## ThOTe in P4/nmm, No. 129
DFT (PBEsol) results
lattice constant a: 4.100 Å
lattice constant c: 7.501 Å
density: 9.893 g/cm³
mean distance to the nearest neighbour: 2.693 Å
experiment: a = 4.118, c = 7.549 Å (PbFCl type), density = 9.72 g/cm³ (PbFCl type, X-ray density, X-ray diffraction)

## L12 Au3Ni
EAM (force field) results
bulk modulus: 164 GPa

## Na3Cu5O4 in Cm, No. 8, under biaxial strain of -0.8% in the (001) plane
DFT (PBEsol) results
theoretical smallest direct gap: 0.860 eV

## HfTi2SnS8 in C2/m, No. 12
PET-OMAD-S (machine-learned potential) results
remark: without LO-TO splitting
highest zone-center phonon frequency: 344 cm⁻¹

## SiGe in Cm, No. 8
DFT (PBE) results
volume: 22.1 Å³ per atom

## LuScTa2O8 in P2, No. 3
HSE06 hybrid DFT results
remark: doubtful
theoretical band gap: 1.68 eV

## Ge8S3Se4Te in Pm, No. 6, [001], [010] shear strain component = +3%
PBE0@PBE results
theoretical smallest direct gap: 1.648 eV

## Ga8P5As3 in Pm, No. 6
DFT (PBE) results
shortest distance from As to its first shell of neighbours: 2.448 Å
longest distance from As to its first shell of neighbours: 2.478 Å

## PbAl2ZrO6 in I-42m
HSE06@PBE results
theoretical band gap: 3.30 eV

## beta-InSe in P63/mmc
r2SCAN+D3(BJ)-ATM results
volume: 29.9 Å³ per atom

## Lu2GaAlO6 in Cm, No. 8
DFT (PBE) results
theoretical band gap: 2.99 eV

## orthorhombic LaScO3
DFT (PBEsol) results
remark: doubtful
hole mass (harmonic mean over directions): 1.004 m_e

## M'-YTaO4, under biaxial strain of -0.8% in the (001) plane
PET-MAD-S 1.6+D3(BJ) (machine-learned potential) results
energy relative to the unstrained cell: 1.409 meV/atom
mean in-plane stress, positive in tension: -2.366 GPa

## tetragonal BiOCl, at a pressure of 6 GPa
DFT-LDA results
theoretical band gap: 2.61 eV
experiment: BiOCl (P4/nmm) at ambient pressure: band gap = 3.22 eV

## SnGeSi2O8 in C2, No. 5, +1% uniaxial strain parallel to [100]
DFT (PBE) results
volume: 16.3 Å³ per atom

## Ba2SnTiO6 in P4mm, No. 99
DFT (PBEsol) results
remark: doubtful: it includes the strain energy of another functional's geometry
formation energy: -2.77 eV per atom

## Al3InN4 in P-43m, at 3 GPa
PET-MAD-S 1.6 (machine-learned potential) results
lowest optical phonon at the zone centre (negative if imaginary): 207.1 cm⁻¹

## alpha-quartz SiO2 in P3121, No. 152
rev-vdW-DF2 results
elastic constant C33: 120.2 GPa
elastic constant C44: 58.01 GPa
Poisson's ratio (Hill average): 0.150
longitudinal speed of sound in a polycrystal: 6.107 km/s
transverse speed of sound in a polycrystal: 3.920 km/s
elastic Debye temperature: 556.6 K
experiment: C33 = 107.1 GPa (α-quartz, single crystal, 298 K, constant electric field), C44 = 57.9 GPa (quartz, trigonal, single crystal), Poisson's ratio = 0.077 (quartz, single crystal, isotropic average), longitudinal speed of sound = 5900 m/s (quartz), transverse speed of sound = 4.05 km/s (Voigt-Reuss-Hill average of measured elastic constants), Debye temperature = 586 K (quartz, single crystal)

## RuTaO4 in P21/c, No. 14
SevenNet-0 (machine-learned potential) results
remark: without LO-TO splitting
highest zone-center phonon frequency: 690 cm⁻¹

## SnGe7Si2 in R3m
DFT (PBE) results
volume: 24.2 Å³ per atom

## TiO2 in P42/nmc, No. 137
PET-OMAD-S (machine-learned potential) results
remark: without LO-TO splitting
highest zone-center phonon frequency: 651 cm⁻¹
experiment: TiO2 (rutile, P42/mnm): highest zone-centre phonon = 826 cm⁻¹ (B2g, highest Raman-active mode)

## hexagonal-diamond Ge, under biaxial strain of -1% in the (0001) plane
GFN1-xTB (tight binding) results
remark: without LO-TO splitting
highest zone-center phonon frequency: 240 cm⁻¹
experiment: unstrained Ge (4-layer polytype, P63/mmc): highest zone-centre phonon = 299 cm⁻¹ (powder, Raman)

## Sc5AlIn2N8 in P2, -2.25% biaxial strain in the (001) plane
DFT (PBEsol) results
remark: doubtful
mean electron effective mass: 0.44 electron masses

## Sc4In3YN8 in Pm, No. 6
MACE-MPA-0 (machine-learned potential) results
formation energy: -1.06 eV per atom